Simulation summary

With LDA, we obtain for tetragonal ordered Ba$_{0.5}$Ca$_{0.5}$HfO$_3$ (P4/mmm, #123) a conduction-band effective mass of 0.46 m₀.
With PBE, we obtain for Cd4HgZnTe6 (Cm) (at 4 GPa) a volume per atom of 32.2 Å^3/atom.
With PBEsol, we obtain for monoclinic ordered Si$_{0.5}$Sn$_{0.5}$ (Cm, #8) (biaxial ε$_∥$ = +1.5%, (001) plane) a volume per atom of 27.1 Å^3/atom.
With PBE, we obtain for tetragonal LaAlO$_3$ (I4/mcm, #140) (+2% uniaxial deformation along [001]) a volume per atom of 11.2 Å^3/atom. As measured, unstrained LaAlO3 (Pm-3m) has a volume of 11.08 Å³/atom (diffraction).
Calculations on orthorhombic Nb$_3$V$_2$N$_5$ (Amm2, #38) (biaxial ε$_∥$ = +2%, (100) plane) with PBEsol yield a lattice parameter a of 2.755 Å, a cell length b of 14.56 Å, a c of 5.038 Å, a density of 7.408 g/cc, an average nearest-neighbor distance of 2.152 Å and a distance from niobium to the closest atom in its first coordination shell of 2.194 Å.
Calculations on K2NiF4-type Ba$_2$ZrO$_4$ (+3% uniaxial deformation along [110]) with RPBE (remark: doubtful: it includes the strain energy of another functional's geometry) yield a total energy per atom referenced to zero strain of 3.587 meV/atom.
With LDA, we obtain for monoclinic AgWP$_2$Se$_6$ (C2, #5) a ΔE$_f$ of -0.01 eV atom⁻¹.
Calculations on orthorhombic ordered Ge$_{0.5}$Si$_{0.5}$O$_2$ (Cmmm, #65) (biaxial ε$_∥$ = +1.5%, (001) plane) with PBE0@PBE yield a calculated bandgap energy of 5.10 eV.
With LDA, we obtain for wurtzite InAs (remark: doubtful) a G$_{VRH}$ of 25.54 GPa, a Hill Young's modulus E$_H$ of 67.10 GPa, an elastic stiffness c11 of 95.84 GPa, an elastic stiffness c12 of 49.10 GPa, an elastic stiffness c13 of 33.38 GPa and an elastic stiffness c33 of 116.8 GPa. As measured, InAs (F-43m) has a shear modulus of 30.5 GPa (isotropic average) and a Young's modulus of 76 GPa (polycrystal).
Calculations on tetragonal Nb$_2$O$_5$ (I4/mmm, #139) with PBEsol yield a ΔE$_f$ of -2.59 eV atom⁻¹. When Nb2O5 (phase not stated) is measured, the formation enthalpy is -463.2 kcal/mol (298 K).
With PBEsol, we obtain for LaPb3 (Pm-3m) (remark: doubtful) an average band velocity magnitude at E$_F$ of 5.219 10⁵ m/s.
Calculations on trigonal Ge$_2$Sc$_2$Te$_5$ (P-3m1, #164) (biaxial ε$_∥$ = -1.2%, (0001) plane) with rVV10 (remark: without LO-TO splitting) yield an ω$_{max}$(Γ) of 234 cm⁻¹.